With PBEsol, we obtain for LiCdSb (F-43m) a volume per atom of 24.2 A^3/atom.
With PBEsol, we obtain for Ag2 Al1 Cu2 In1 Zr2 (P4̄m2) a volume per atom of 16.8 A^3/atom.
Calculations on Au1 P1 S2 (Pm) with vdW-DF2 yield a volume per atom of 25.2 A^3/atom.
Calculations on Si1 Sn1 (Iba2) with HSE06 yield a volume per atom of 24.4 A^3/atom.
Calculations on Ge1 Si3 Sn6 (R3m) (-1% strain applied along the [112̄0] axis) with HSE06 yield a volume per atom of 28.7 A^3/atom.
With r2SCAN+D3(BJ)-ATM, we obtain for Sc2C (P-3m1) (+0.5% biaxial strain in the (0001) plane) a volume per atom of 18.0 A^3/atom.
With PBEsol, we obtain for C1 Ge1 Si2 (P4̄m2) (pressure: 10 GPa) a volume per atom of 13.9 A^3/atom.
Calculations on Hf2Ti2BiSb (I4mm) with HSE03 yield a volume per atom of 20.7 A^3/atom.
With r2SCAN-L, we obtain for LaZnSi (P-6m2) (+3% biaxial strain in the (0001) plane) a volume per atom of 23.3 A^3/atom.
With r²SCAN, we obtain for Ag₂PbCl₄ (silver lead chloride) (C2/m) a volume per atom of 27.6 A^3/atom.
With PBEsol, we obtain for Cd3 Mg1 S2 Se1 Te1 (Amm2) a volume per atom of 27.4 A^3/atom.
With PBEsol, we obtain for Ti3Pd (Pm-3n) a volume per atom of 15.6 A^3/atom.
Calculations on Ge1 S8 V3 (Immm) with PBEsol yield a volume per atom of 17.8 A^3/atom.
Calculations on Ag1 S1 Sb1 (Pnma) with PET-OMat-S (machine-learned potential) yield a volume per atom of 27.6 A^3/atom.
Calculations on intermetallic VGa (Cmcm) with r2SCAN+rVV10 yield a volume per atom of 13.8 A^3/atom.
With PBEsol, we obtain for Sc₂Ti₂O₇ (scandium titanium oxide) (C2/m) a volume per atom of 12.9 A^3/atom.
With BEEF-vdW, we obtain for Sr2Sb2O2S3 (C2/m) (+1.2% biaxial strain in the (001) plane) a volume per atom of 23.2 A^3/atom.
With HSE06, we obtain for intermetallic Mg₆La₄CdAg (Fmm2) a volume per atom of 27.8 A^3/atom.
With LDA, we obtain for lead bromide (PbBr₂) (Fm3̄m) a volume per atom of 30.7 A^3/atom. Experimentally, PbBr2 (Pnma) has a volume of 30.32 Å³/atom (diffraction).
With r²SCAN, we obtain for orthorhombic lanthanum indate (-1.5% strain applied along the [100] axis) a volume per atom of 14.0 A^3/atom. When unstrained LaInO3 (Pnma) is measured, the volume is 13.97 Å³/atom (295 K, diffraction).
With r2SCAN+SOC, we obtain for Na₃CdF₆ (sodium cadmium fluoride) (R3) a volume per atom of 14.0 A^3/atom.
Calculations on CaMg2N2 (P-3m1) (-0.75% uniaxial strain along [0001]) with r²SCAN yield a volume per atom of 13.0 A^3/atom.
With PBEsol, we obtain for CsKPdGe₂ (cesium potassium palladium germanide) (P6̄m2) (ε_biax = -1% in the (101̄0) plane) a volume per atom of 40.6 A^3/atom.
Calculations on NbW (Fd-3m) (-3% uniaxial strain along [001]) with HSE06 yield a volume per atom of 16.4 A^3/atom.
Calculations on HfPtSi (hafnium platinum silicide) (F4̄3m) (-1% strain applied along the [001] axis) with r²SCAN yield a volume per atom of 18.5 A^3/atom. When unstrained HfPtSi (Pnma) is measured, the volume is 15.91 Å³/atom (diffraction).
With PET-MAD-S 1.6 (machine-learned potential), we obtain for TiRhGe (P-62m) a volume per atom of 15.1 A^3/atom.
Calculations on Nb1 S7 Se1 Sn3 (P3m1) with r2SCAN+rVV10 yield a volume per atom of 22.6 A^3/atom.
Calculations on α-quartz germanium dioxide (-0.8% strain applied along the [11̄00] axis) with PBEsol yield a volume per atom of 13.6 A^3/atom. In the lab, unstrained GeO2 (P3221) shows a volume of 13.53 Å³/atom (diffraction).
With r2SCAN+rVV10, we obtain for C3Ge2Si (P3m1) a volume per atom of 11.3 A^3/atom.
Calculations on Ga4 Sb2 Sn1 Te1 (I4̄2m) (pressure: 4 GPa) with r²SCAN yield a volume per atom of 27.4 A^3/atom.
With r²SCAN, we obtain for As2 In5 N1 P2 (R3m) (pressure: 3 GPa) a volume per atom of 23.7 A^3/atom.
Calculations on Cd1 Ge1 P1 Sb1 (I2₁2₁2₁) with r²SCAN yield a volume per atom of 26.7 A^3/atom.